First-principles data

Ti3GeN (Cmcm, orthorhombic) / HSE06 / theoretical energy gap 0.00 eV
TaPd2Ni (I4/mmm, tetragonal) / SevenNet-0 (machine-learned potential) / G_H 39.87 GPa / polycrystalline Young's modulus (Hill) 112.0 GPa / second-order elastic constant C11 226.2 GPa / second-order elastic constant C12 211.3 GPa / second-order elastic constant C13 160.0 GPa / second-order elastic constant C33 260.4 GPa
BaSr2TeSe2 (Cc) / mTASK / theoretical energy gap 3.81 eV
MnCdSe2 (P-3m1, trigonal), superlattice, 1/1 stacking / HSEsol / magnetization M 1.25 μB/atom
TaWRu4In2 (R-3m), 2 + 2 superlattice / r2SCAN+rVV10 / density of electronic states g(E) within roughly 0.4 eV on either side of the Fermi level 0.806 states/eV per atom
TiW2Mn (P4/nmm, tetragonal) / vdW-DF2 / theoretical energy gap 0.00 eV
Cu3In (I4/mmm, tetragonal) / vdW-DF3-opt1 / E_form 0.03 eV/atom
A15 niobium-three-tin (Pm-3n, cubic) / PBEsol / cell volume per atom 18.2 Å3/atom; vs measured: volume = 18.49 Å³/atom (diffraction)
HfZr6In (P-6m2, hexagonal) / PET-OMat-S (machine-learned potential) / G_H 32.67 GPa / polycrystalline Young's modulus (Hill) 87.66 GPa / second-order elastic constant C11 133.9 GPa / second-order elastic constant C12 77.05 GPa / second-order elastic constant C13 61.14 GPa / second-order elastic constant C33 163.4 GPa
RbKNb2O6 (Amm2, orthorhombic), superlattice, 2/2 stacking / evGW0@PBEsol / theoretical energy gap 4.25 eV
Ni4In3Sn3 (P2/m, monoclinic), superlattice, 1/1 stacking / HISS / cell volume per atom 17.4 Å3/atom
Ni3GeTe2, free-standing 2D crystal, 2L, θ = 180°, Te atop Te / HSE06+D3(BJ) / WF 4.46 eV
MgCdCo2Ni2In2 (P-4m2), 1 + 1 superlattice / HISS / magnetization M 0.43 μB/atom
anti-CdI2-type dititanium monoxide (P-3m1, trigonal) / HSE06 / density of electronic states g(E) within roughly 0.4 eV on either side of the Fermi level 0.258 states/eV per atom
InCrFCl2 (P4/mmm, tetragonal) / HSE06 / magnetization M 0.80 μB/atom
TiAl2 (Cmmm) / HSE06 / cell volume per atom 15.7 Å3/atom; vs measured: volume = 16.09 Å³/atom (diffraction)